Calculated properties

| crystal | symmetry | case | expt. | method | result |
|---|---|---|---|---|---|
| PbCu2WO6 | Pbca | - | - | r2SCAN+U | density 7.24 g/cm³; energy above competing phases 78 meV/atom |
| Mg₆SiO₈ | Fm3̄m, cubic | - | - | HSE06 | computed band gap 6.83 eV |
| hafnium titanate (HfTiO₄) | Cmmm, orthorhombic | - | - | r2SCAN+U | volume 11.5 Å³/atom |
| In₃As₂P | Cmc2₁, orthorhombic | - | - | r2SCAN+rVV10 | volume 27.2 Å³/atom |
| Co4Al2O9 | P-3c1 | start: r²SCAN | - | G0W0 from r2SCAN | least direct gap by G0W0 from r2SCAN 2.23 eV; excess of the least direct gap over the band gap by G0W0 from r2SCAN 0.04 eV |
| KNiF5 | P21/c | - | - | HSE06 | computed least direct gap 3.42 eV |
| L21 Co₂MnSn(210) slab | - | - | - | r2SCAN | surface energy 1.87 J/m2 |
| Lu₂AsTe | R3̄m, rhombohedral | - | - | r2SCAN+rVV10 | formation energy -1.59 eV/atom |
| HfSn2S4 | Pbam | - | - | r2SCAN+rVV10 | bulk modulus 19 GPa |
| trigermanium tetranitride (Ge₃N₄) | Pmn2₁, orthorhombic | - | Ge3N4 (Fd-3m): shear modulus 188 GPa (laser ultrasonics) | r2SCAN | shear modulus 59 GPa; Young's modulus 162 GPa |
| MgGa₂As₂ | R3̄m, rhombohedral | - | - | r2SCAN | volume 21.2 Å³/atom |
| CaZr2N3 | P-3m1 | (10-12) surface | - | r2SCAN | work function 1.92 eV |
| tantalum(IV) carbide (TaC) | P6₃/mmc, hexagonal | (101̄0)-oriented surface | TaC (Fm-3m): work function 3.7 eV (vacuum work function) | r2SCAN | work function 3.94 eV |
| YSc₂Se₃ | P3̄m1, trigonal | - | - | PBEsol | logarithmic mean energy of the phonons that couple 11.9 meV; London penetration depth without defects 48 nm; coherence length without defects 79 nm; spread of the superconducting gap over the Fermi surface 64 %; product of λ and the phonons' mean square energy 181 meV² |
| LiAl3SiSb2 | P3m1 | carriers: holes | - | a thermal average over PBEsol's bands (fitted to HSE06's, with spin-orbit coupling) | holes' conductivity mass on HSE06's bands 0.356 mₑ |
| LiGa₃Sb₂S₂ | P4̄m2, tetragonal | - | - | r2SCAN | shear modulus 28 GPa; Young's modulus 70 GPa |
| CaYPS(112̄0) slab | R3m, rhombohedral | - | - | r2SCAN+rVV10 | surface energy 1.39 J/m2 |
| Hf₅ReOs₄ | R3̄m, rhombohedral | - | - | r2SCAN | resistivity at 300 K of a square wire 8 nm wide in r2SCAN 25.3 μΩ cm |
| Mg₃Al₂Sb₄ | P3̄m1, trigonal | - | - | HSE06 | density 4.01 g/cm³; energy above competing phases 191 meV/atom |
| ErCoB₄ | Pbam, orthorhombic | - | - | r2SCAN | density 8.03 g/cm³; energy above competing phases -54 meV/atom; states at Fermi level 0.09 per eV per atom |
| ZnCl2 | P42/nmc | - | ZnCl2 (tetragonal): formation enthalpy -415.1 kJ/mol (298 K) | HSE06+D3 | formation energy -1.35 eV/atom |
| Fe₂Co₂AlB₄ | Immm, orthorhombic | - | - | r2SCAN | largest atomic moment 1.73 μB; magnetisation 0.00 T; size of the spin polarisation at Fermi level 0.00 %; lead of parallel spins over the best other order -6.7 meV per magnetic atom |
| Mg₂Rh₃Sb(123̄2) slab | R3̄m, rhombohedral | - | - | PBEsol | surface energy 1.42 J/m2 |
| LuHf₃C₄ | Cmmm, orthorhombic | - | - | r2SCAN | volume 12.9 Å³/atom |